Computed values

When LiLa2Rh2 (Immm) is calculated with r2SCAN, the mean atomic volume is 21.7 Å^3/atom.
We ran r2SCAN on BaPtF6 (R-3) and found that its mean atomic volume is 14.2 Å^3/atom.
When ScGeO2N (C2/m) is calculated with HSE06, the mean atomic volume is 11.6 Å^3/atom.
We ran rev-vdW-DF2 on TiGeO3 (R-3) and found that its mean atomic volume is 14.2 Å^3/atom.
When CsNaTe (P4/nmm) is calculated with r²SCAN+rVV10, the mean atomic volume is 39.5 Å^3/atom.
We ran r2SCAN on KIr3B2 (P6/mmm) (spin-restricted) and found that its mean atomic volume is 13.6 Å^3/atom.
When LaPdIn (P-62m) is calculated with r2SCAN, the mean atomic volume is 24.2 Å^3/atom.
We ran r2SCAN on RbBF4 (rubidium tetrafluoroborate) (P42/nmc) and found that its mean atomic volume is 15.7 Å^3/atom. As measured, RbBF4 (Pnma) has a volume of 15.61 Å³/atom (diffraction).